Calculated properties

## Ti<sub>5</sub>Si<sub>3</sub> (pentatitanium trisilicide) (P6<sub>3</sub>/mcm)
LAK results
net magnetic moment: 0.00 μB/atom

## AlI3 (P21/c)
r2SCAN+rVV10 results
computed band gap: 3.44 eV

## CuSe3Br (Pmna)
revPBE+D3 results
formation energy: -0.06 eV/atom

## 3R-indium monoselenide
DFT-PBE results
lattice constant a: 4.087 Å
lattice constant c: 27.873 Å
lab value: a = 4.002, c = 24.961 Å (γ, single crystal)

## Bi<sub>2</sub>Cs<sub>3</sub>I<sub>6</sub>Cl<sub>3</sub> (P-3m1)
vdW-DF2 results
formation energy: -1.25 eV/atom

## InBa<sub>2</sub>SbSe<sub>5</sub> (Cmc2<sub>1</sub>), geometry: r2SCAN-rVV10
DD-r2SCANH with spin-orbit coupling results
computed band gap: 1.70 eV
lab value: band gap = 1.92 eV (powder)

## Th<sub>2</sub>S<sub>3</sub> (thorium sesquisulfide) (Pnma)
revPBE results
net magnetic moment: 0.00 μB/atom

## demicheleite-(Br) (bismuth sulfobromide)
DFT-PBEsol results
lattice constant a: 8.120 Å
lattice constant b: 4.024 Å
lattice constant c: 9.842 Å
lab value: a = 8.155, b = 4.064, c = 9.86 Å (powder X-ray diffraction, on the paper's own axes)

## MnGeAs<sub>2</sub> (manganese germanium diarsenide) (I-42d)
BLYP results
volume: 25.1 Å³/atom

## rock-salt HfC (Fm-3m)
OFR2 results
formation energy: -1.07 eV/atom
lab value: formation enthalpy = -230.3 kJ/mol (B1, 298 K)

## omeiite (OsAs<sub>2</sub>) (Pnnm)
LAK results
formation energy: -0.21 eV/atom

## CaCu5-type lanthanum pentanickel (P6/mmm)
vdW-DF3-opt2 results
spin moment of Ni: 0.34 μB

## xenotime thulium phosphate
MS2 results
remark: without LO-TO splitting
highest zone-center phonon frequency: 1062 cm-1
lab value: highest zone-centre phonon = 1061 cm⁻¹ (295 K, micro-Raman)

## Na3Sn2ClF6 (R-3c)
HSE06, corrected for spin-orbit coupling results
computed least direct gap: 4.57 eV

## half-Heusler NiDySb
B3LYP results
remark: 4f levels left out
computed least direct gap: 1.83 eV

## hexagonal perovskite Ta<sub>4</sub>Ba<sub>5</sub>O<sub>15</sub>
DFT-PBE results
formation energy: -3.02 eV/atom

## 211 MAX phase vanadium aluminum carbide
LAK results
remark: without LO-TO splitting
highest zone-center phonon frequency: 697 cm-1

## CrSc<sub>3</sub>O<sub>6</sub> (R-3)
HSEsol results
computed least direct gap: 4.90 eV

## hcp Tc (P63/mmc)
DFT (LDA) results
bulk modulus: 343 GPa
lab value: bulk modulus = 281 GPa (hcp, polycrystal, 298 K)

## spinel CdCr2Se4 (Fd-3m)
DFT-PBEsol results
volume: 21.8 Å³/atom
lab value: volume = 22.07 Å³/atom (diffraction)

## ferroelectric strontium bismuth niobate
vdW-DF2 results
lattice constant a: 25.710 Å
lattice constant b: 5.702 Å
lattice constant c: 5.747 Å
lab value: a = 25, b = 5.506, c = 5.506 Å (diffraction, on the paper's own axes)

## InZrPd<sub>2</sub> (Fm-3m)
optB88-vdW results
formation energy: -0.70 eV/atom

## KYbW2O8 (C2/c)
DFT-PBE results
net magnetic moment: 0.08 μB/atom

## GaPd<sub>2</sub> (Pnma), with r2SCAN cell and atomic positions
RPA results
formation energy: -0.69 eV/atom
lab value: formation enthalpy = -0.6675 eV/atom (powder, direct synthesis calorimetry)